When Cr2AlBa2F11 in P32 is calculated with HSE06, the magnitude of the largest Cr magnetic moment within atomic spheres is 3.09 μ_B.
We ran HSE06 on CoLa8BaSi6O26 in P1 and found that its magnitude of the largest Co magnetic moment within atomic spheres is 2.70 μ_B.
When Ba2NiMnClF7 in P21/m is calculated with HSE06, the magnitude of the largest Mn magnetic moment within atomic spheres is 4.19 μ_B and the magnitude of the largest Ni magnetic moment within atomic spheres is 1.73 μ_B.
When MnMgPbBr6 in P-31c is calculated with HSE06, the magnitude of the largest Mn magnetic moment within atomic spheres is 4.55 μ_B.
We ran HSE06 on Rb2VF6 in Immm and found that its magnitude of the largest V magnetic moment within atomic spheres is 0.78 μ_B.
When UCs2I4Br2 in P-1 is calculated with HSE06, the magnitude of the largest U magnetic moment within atomic spheres is 1.94 μ_B.
We ran HSE06 on Ti3TeI4Br3 in P3m1 and found that its magnitude of the largest Ti magnetic moment within atomic spheres is 0.88 μ_B.
We ran HSE06 on Na2CrSiO7C in P21/m and found that its magnitude of the largest Cr magnetic moment within atomic spheres is 1.70 μ_B.
When CoNi3F8 in C222 is calculated with HSE06, the magnitude of the largest Co magnetic moment within atomic spheres is 2.65 μ_B and the magnitude of the largest Ni magnetic moment within atomic spheres is 1.76 μ_B.
We ran HSE06 on Cu2AsO4 in I41/amd and found that its magnitude of the largest Cu magnetic moment within atomic spheres is 0.40 μ_B.
When NiAg2K3Cl8 in P-3m1 is calculated with HSE06, the magnitude of the largest Ni magnetic moment within atomic spheres is 1.50 μ_B and the magnitude of the largest Ag magnetic moment within atomic spheres is 0.10 μ_B.
We ran HSE06 on Fe3Cr2SbP6O24 in P1 and found that its magnitude of the largest Fe magnetic moment within atomic spheres is 4.06 μ_B and its magnitude of the largest Cr magnetic moment within atomic spheres is 3.24 μ_B.
When GaFeCsF6 in Imma is calculated with HSE06, the magnitude of the largest Fe magnetic moment within atomic spheres is 3.46 μ_B.
We ran HSE06 on Ga2InBr8 in C2/m and found that its magnitude of the largest In magnetic moment within atomic spheres is 0.33 μ_B.
When In2CeNaI6 in R3 is calculated with HSE06, the magnitude of the largest Ce magnetic moment within atomic spheres is 1.01 μ_B.
When CoSO4 (cobalt sulfate) in F-43m is calculated with HSE06, the magnitude of the largest Co magnetic moment within atomic spheres is 2.57 μ_B. In the lab, CoSO4 (Pnma) shows an ordered moment of 3.22 μB (for Co, 4.2 K, neutron diffraction).
When VP3O9 in P212121 is calculated with HSE06, the magnitude of the largest V magnetic moment within atomic spheres is 1.56 μ_B.
We ran HSE06 on Ag3SrF6 in Cmmm and found that its magnitude of the largest Ag magnetic moment within atomic spheres is 0.55 μ_B and its magnitude of the largest F magnetic moment within atomic spheres is 0.10 μ_B.
We ran HSE06 on Sr2Mn2O5 in Cmmm and found that its magnitude of the largest Mn magnetic moment within atomic spheres is 3.14 μ_B. In the lab, Sr2Mn2O5 (Pbam) shows an ordered moment of 3.44 μB (for Mn, at 20 K, by neutron diffraction, on a powder).
We ran HSE06 on VOF (vanadium(III) oxyfluoride) in P21/c and found that its magnitude of the largest V magnetic moment within atomic spheres is 1.50 μ_B.
When MoOF3 in Cm is calculated with HSE06, the magnitude of the largest Mo magnetic moment within atomic spheres is 0.92 μ_B.
We ran HSE06 on cubic Sr2NiWO6 in Fm-3m and found that its magnitude of the largest Ni magnetic moment within atomic spheres is 1.73 μ_B. In experiments on Sr2NiWO6 (I4/m), the ordered moment is 1.9 μB (for Ni, give or take 0.2, at 1.5 K, by neutron diffraction, on a powder).
We ran HSE06 on V6O7F5 in P1 and found that its magnitude of the largest V magnetic moment within atomic spheres is 1.56 μ_B.
We ran HSE06 on RuCa3N3 in P63/m and found that its magnitude of the largest Ru magnetic moment within atomic spheres is 0.48 μ_B and its magnitude of the largest N magnetic moment within atomic spheres is 0.14 μ_B.